Task: estimate the B3LYP result for a neutral Cd-on-Te antisite (site 6 of 6) in CdHgTe2 [P3m1] (36-atom cell) (remark: doubtful).
Answer: calculated width of the largest electronic gap close to EF 0.286 eV, calculated HOMO-LUMO gap 0.286 eV and total magnetic moment per cell 0.000 Bohr magnetons

Task: estimate the r2SCAN+rVV10 result for wurtz-stannite Ag2CdSiS4.
Answer: calculated width of the largest electronic gap close to EF 1.501 eV and calculated HOMO-LUMO gap 1.501 eV
In the lab, Ag2CdSiS4 (Pmn21) shows a band gap of 2.56 eV (powder, diffuse reflectance).

Task: estimate the PBE0 result for the neutral Ni vacancy (site 1 of 3) in nickel oxide Ni5O8 [C2/m] (26-atom host supercell) (remark: not the ground state).
Answer: calculated width of the largest electronic gap close to EF 1.685 eV, calculated HOMO-LUMO gap 1.685 eV, total magnetic moment per cell 8 Bohr magnetons and maximum local spin moment 1.593 Bohr magnetons

Q: What does r²SCAN give for δ-Ga2O3?
A: The calculated width of the largest electronic gap close to EF is 3.174 eV and the calculated HOMO-LUMO gap is 3.174 eV.
In the lab, Ga2O3 (beta, monoclinic, C2/m) shows a band gap of 4.85 eV.

Task: estimate the DSH result for K6Pt3GeC17N18 [Cm].
Answer: calculated width of the largest electronic gap close to EF 6.593 eV and calculated HOMO-LUMO gap 6.593 eV

Task: estimate the r2SCAN+D3(BJ) result for a neutral O vacancy (site 3 of 3) in Y2ZrO5 [C2/c] (32-atom cell).
Answer: calculated width of the largest electronic gap close to EF 3.154 eV and calculated HOMO-LUMO gap 1.602 eV

Task: estimate the DD-RSH-CAM result for tetragonal BaWO4.
Answer: calculated width of the largest electronic gap close to EF 8.284 eV and calculated HOMO-LUMO gap 8.284 eV

Q: What does HSE give for the zinc telluride ZnTe [P6422]?
A: The calculated width of the largest electronic gap close to EF is 1.466 eV and the calculated HOMO-LUMO gap is 1.466 eV.
In the lab, ZnTe (zinc blende, F-43m) shows a band gap of 2.25 eV.